{"formula": "CuRu3Al2", "sg": "P-3m1", "xc": "GGA-PBEsol", "theoretical density [g/cm3]": 8.994, "average nearest-neighbor distance ⟨dNN⟩ [Å]": 2.542, "cell parameter a [Å]": 4.189, "c-axis lattice parameter [Å]": 5.110, "mean bond length between the Cu site and its 8 nearest neighbours [Å]": 2.553}
{"formula": "Nb2AlC MAX phase", "sg": "P63/mmc", "xc": "GGA-PBEsol", "theoretical density [g/cm3]": 6.518, "average nearest-neighbor distance ⟨dNN⟩ [Å]": 2.340, "cell parameter a [Å]": 3.090, "c-axis lattice parameter [Å]": 13.85, "mean bond length between the Al site and its 6 nearest neighbours [Å]": 2.856, "experiment": "density = 6.5 g/cm³, a = 3.1, c = 13.8 Å (MAX phase)"}
{"formula": "AlAs", "case": "-1.5% uniaxial strain parallel to [110]", "xc": "GGA-PBEsol", "theoretical density [g/cm3]": 3.722, "average nearest-neighbor distance ⟨dNN⟩ [Å]": 2.449, "shortest bond length from As to its first coordination sphere [Å]": 2.449, "longest As–neighbour distance in the first coordination sphere [Å]": 2.458, "average lateral strain [%]": 0.382, "experiment": "unstrained AlAs (zincblende, F-43m): density = 3.76 g/cm³"}
{"formula": "TiN", "case": "+0.5% biaxial strain parallel to (110)", "xc": "GGA-PBEsol", "theoretical density [g/cm3]": 5.494, "average nearest-neighbor distance ⟨dNN⟩ [Å]": 2.104, "shortest bond length from Ti to its first coordination sphere [Å]": 2.104, "longest Ti–neighbour distance in the first coordination sphere [Å]": 2.112, "relative change in the (110) interplanar spacing [%]": -0.312, "experiment": "unstrained TiN (cubic (fcc), Fm-3m): density = 5.4 g/cm³"}
{"formula": "L12 NbRh3", "xc": "GGA-PBEsol", "theoretical density [g/cm3]": 11.73, "average nearest-neighbor distance ⟨dNN⟩ [Å]": 2.719, "cell parameter a [Å]": 3.845, "mean bond length between the Rh site and its 12 nearest neighbours [Å]": 2.719, "experiment": "a = 3.857 Å (diffraction)"}
{"formula": "greenockite (CdS)", "xc": "GGA-PBEsol", "theoretical density [g/cm3]": 4.830, "average nearest-neighbor distance ⟨dNN⟩ [Å]": 2.525, "cell parameter a [Å]": 4.131, "c-axis lattice parameter [Å]": 6.722, "shortest distance between cadmium and a neighbouring atom [Å]": 2.525, "experiment": "density = 4.82 g/cm³ (300 K), a = 5.83 Å"}
{"formula": "Al4Sb3P", "sg": "P-43m", "xc": "GGA-PBEsol", "theoretical density [g/cm3]": 3.898, "average nearest-neighbor distance ⟨dNN⟩ [Å]": 2.518, "cell parameter a [Å]": 5.989, "average distance from Sb to its 4 nearest neighbors [Å]": 2.649, "average distance from P to its 4 nearest neighbors [Å]": 2.439}
{"formula": "Sc4SeS3", "sg": "Pm-3m", "xc": "GGA-PBEsol", "theoretical density [g/cm3]": 4.167, "average nearest-neighbor distance ⟨dNN⟩ [Å]": 2.605, "cell parameter a [Å]": 5.210, "average distance from S to its 6 nearest neighbors [Å]": 2.605, "average distance from Se to its 6 nearest neighbors [Å]": 2.605}
{"formula": "cubic Rb3Sb", "xc": "GGA-PBEsol", "theoretical density [g/cm3]": 3.742, "average nearest-neighbor distance ⟨dNN⟩ [Å]": 3.791, "cell parameter a [Å]": 8.756, "mean bond length between the Rb site and its 8 nearest neighbours [Å]": 3.791, "experiment": "a = 8.84 Å (BiF3 type); Rb3Sb (cubic): density = 3.64 g/cm³ (X-ray density)"}
{"formula": "HfTiNi2Sn2", "sg": "P-4m2", "xc": "GGA-PBEsol", "theoretical density [g/cm3]": 9.128, "average nearest-neighbor distance ⟨dNN⟩ [Å]": 2.573, "average distance from Hf to its 4 nearest neighbors [Å]": 2.599, "average distance from Ti to its 4 nearest neighbors [Å]": 2.561}
{"formula": "CdZn2SeTe2", "sg": "I-4m2", "xc": "GGA-PBEsol", "theoretical density [g/cm3]": 5.720, "average nearest-neighbor distance ⟨dNN⟩ [Å]": 2.587, "cell parameter a [Å]": 4.285, "mean bond length between the Cd site and its 4 nearest neighbours [Å]": 2.776}
{"formula": "Ti2AgAl", "sg": "P3m1", "xc": "r2SCAN meta-GGA", "theoretical density [g/cm3]": 5.702, "average nearest-neighbor distance ⟨dNN⟩ [Å]": 2.776, "cell parameter a [Å]": 2.918, "c-axis lattice parameter [Å]": 9.109, "mean bond length between the Ag site and its 12 nearest neighbours [Å]": 2.888}
{"formula": "HfNiGe", "sg": "F-43m", "xc": "GGA-PBEsol", "theoretical density [g/cm3]": 10.64, "average nearest-neighbor distance ⟨dNN⟩ [Å]": 2.504, "cell parameter a [Å]": 5.783, "mean bond length between the Hf site and its 4 nearest neighbours [Å]": 2.504}
{"formula": "GaAlSb2", "sg": "P3m1", "xc": "GGA-PBEsol", "theoretical density [g/cm3]": 4.878, "average nearest-neighbor distance ⟨dNN⟩ [Å]": 2.656, "cell parameter a [Å]": 4.330, "c-axis lattice parameter [Å]": 7.133, "mean bond length between the Sb site and its 4 nearest neighbours [Å]": 2.659}
{"formula": "HfTiCN", "sg": "P3m1", "xc": "GGA-PBEsol", "theoretical density [g/cm3]": 9.712, "average nearest-neighbor distance ⟨dNN⟩ [Å]": 2.187, "cell parameter a [Å]": 3.075, "c-axis lattice parameter [Å]": 5.269, "mean bond length between the Ti site and its 6 nearest neighbours [Å]": 2.173}
{"formula": "B2 CoGa", "sg": "Pm-3m", "xc": "GGA-PBEsol", "theoretical density [g/cm3]": 9.330, "average nearest-neighbor distance ⟨dNN⟩ [Å]": 2.459, "cell parameter a [Å]": 2.840, "mean bond length between the Co site and its 8 nearest neighbours [Å]": 2.459, "experiment": "a = 2.878 Å (diffraction)"}
{"formula": "K", "sg": "Im-3m", "case": "-2.4% biaxial strain in the (110) plane", "xc": "GGA-PBEsol", "theoretical density [g/cm3]": 0.941, "average nearest-neighbor distance ⟨dNN⟩ [Å]": 4.410, "shortest bond length from K to its first coordination sphere [Å]": 4.410, "longest K–neighbour distance in the first coordination sphere [Å]": 4.543, "relative change in the (110) interplanar spacing [%]": 1.974, "experiment": "unstrained K (Im-3m): density = 0.862 g/cm³ (at STP)"}
{"formula": "zincblende LiI", "xc": "GGA-PBEsol", "theoretical density [g/cm3]": 3.505, "average nearest-neighbor distance ⟨dNN⟩ [Å]": 2.741, "cell parameter a [Å]": 6.330, "shortest distance between lithium and a neighbouring atom [Å]": 2.741, "experiment": "LiI (NaCl structure, Fm-3m): density = 4.061 g/cm³ (298 K, X-ray density, X-ray diffraction)"}
{"formula": "LaMg2Ge2", "sg": "P-3m1", "xc": "GGA-PBEsol", "theoretical density [g/cm3]": 4.512, "average nearest-neighbor distance ⟨dNN⟩ [Å]": 2.800, "cell parameter a [Å]": 4.465, "c-axis lattice parameter [Å]": 7.093, "mean bond length between the Mg site and its 4 nearest neighbours [Å]": 2.748}
{"formula": "bcc Li", "case": "initial space group I-43d", "xc": "GGA-PBEsol", "theoretical density [g/cm3]": 0.569, "average nearest-neighbor distance ⟨dNN⟩ [Å]": 2.974, "cell parameter a [Å]": 3.434, "shortest distance between lithium and a neighbouring atom [Å]": 2.974, "experiment": "density = 0.534 g/cm³ (specific gravity), a = 3.5 Å (bcc, 298 K)"}
{"formula": "AgCuSn", "sg": "R3m", "xc": "r2SCAN meta-GGA", "theoretical density [g/cm3]": 8.753, "average nearest-neighbor distance ⟨dNN⟩ [Å]": 2.679, "cell parameter a [Å]": 3.161, "c-axis lattice parameter [Å]": 19.08, "mean bond length between the Cu site and its 12 nearest neighbours [Å]": 2.925}
{"formula": "AlScIn2N4", "sg": "I-4m2", "xc": "r2SCAN meta-GGA", "theoretical density [g/cm3]": 6.518, "average nearest-neighbor distance ⟨dNN⟩ [Å]": 2.145, "cell parameter a [Å]": 4.520, "c-axis lattice parameter [Å]": 8.919, "mean bond length between the Al site and its 6 nearest neighbours [Å]": 2.177}
{"formula": "ZrMoN", "sg": "P3m1", "xc": "GGA-PBEsol", "theoretical density [g/cm3]": 8.078, "average nearest-neighbor distance ⟨dNN⟩ [Å]": 2.147, "cell parameter a [Å]": 3.152, "c-axis lattice parameter [Å]": 4.807, "mean bond length between the Mo site and its 3 nearest neighbours [Å]": 2.112}
{"formula": "L12 ZnPt3", "sg": "Pm-3m", "xc": "GGA-PBEsol", "theoretical density [g/cm3]": 18.58, "average nearest-neighbor distance ⟨dNN⟩ [Å]": 2.740, "cell parameter a [Å]": 3.874, "mean bond length between the Zn site and its 12 nearest neighbours [Å]": 2.740, "experiment": "a = 3.89 Å (L1_2, stable below about 800 C)"}
{"formula": "WTa2", "sg": "P-3m1", "xc": "GGA-PBEsol", "theoretical density [g/cm3]": 17.90, "average nearest-neighbor distance ⟨dNN⟩ [Å]": 2.780, "cell parameter a [Å]": 4.553, "c-axis lattice parameter [Å]": 2.820, "mean bond length between the Ta site and its 8 nearest neighbours [Å]": 2.804}
{"formula": "pyrite-type RhSe2", "sg": "Pa-3", "xc": "GGA-PBEsol", "theoretical density [g/cm3]": 8.058, "cell parameter a [Å]": 5.991, "mean bond length between the Rh site and its 6 nearest neighbours [Å]": 2.485, "experiment": "density = 8.012 g/cm³ (pyrite, powder, X-ray density), a = 6.002 Å (pyrite, 66.7 at.% Se, X-ray powder diffraction)"}
{"formula": "AgCuGe2", "sg": "P-3m1", "xc": "GGA-PBEsol", "theoretical density [g/cm3]": 7.716, "average nearest-neighbor distance ⟨dNN⟩ [Å]": 2.506, "cell parameter a [Å]": 3.868, "c-axis lattice parameter [Å]": 5.259, "mean bond length between the Ge site and its 6 nearest neighbours [Å]": 2.602}
{"formula": "HfAu2Al", "sg": "Fm-3m", "xc": "GGA-PBEsol", "theoretical density [g/cm3]": 14.29, "average nearest-neighbor distance ⟨dNN⟩ [Å]": 2.828, "cell parameter a [Å]": 6.532, "mean bond length between the Al site and its 8 nearest neighbours [Å]": 2.828, "experiment": "a = 6.55 Å (Cu2AlMn type, from two-phase alloy of this nominal composition, X-ray powder diffraction)"}
{"formula": "Y3Mg2Tl", "sg": "P-3m1", "xc": "GGA-PBEsol", "theoretical density [g/cm3]": 5.503, "average nearest-neighbor distance ⟨dNN⟩ [Å]": 3.170, "cell parameter a [Å]": 5.289, "c-axis lattice parameter [Å]": 6.474, "average distance from Tl to its 8 nearest neighbors [Å]": 3.236, "average distance from Mg to its 8 nearest neighbors [Å]": 3.241}
{"formula": "pyrite-type RuS2", "sg": "Pa-3", "xc": "GGA-PBEsol", "theoretical density [g/cm3]": 6.317, "average nearest-neighbor distance ⟨dNN⟩ [Å]": 2.242, "cell parameter a [Å]": 5.580, "mean bond length between the S site and its 4 nearest neighbours [Å]": 2.300, "experiment": "density = 6.211 g/cm³ (laurite, calculated from X-ray cell), a = 5.611 Å (diffraction)"}
{"formula": "Hf2ZrC3", "sg": "P-3m1", "xc": "GGA-PBEsol", "theoretical density [g/cm3]": 10.82, "average nearest-neighbor distance ⟨dNN⟩ [Å]": 2.309, "cell parameter a [Å]": 3.272, "c-axis lattice parameter [Å]": 8.013, "mean bond length between the Zr site and its 6 nearest neighbours [Å]": 2.328}
{"formula": "B3 BeSe", "xc": "GGA-PBEsol", "theoretical density [g/cm3]": 4.317, "average nearest-neighbor distance ⟨dNN⟩ [Å]": 2.223, "cell parameter a [Å]": 5.135, "mean bond length between the Se site and its 4 nearest neighbours [Å]": 2.223, "experiment": "density = 4.315 g/cm³ (sphalerite), a = 5.137 Å"}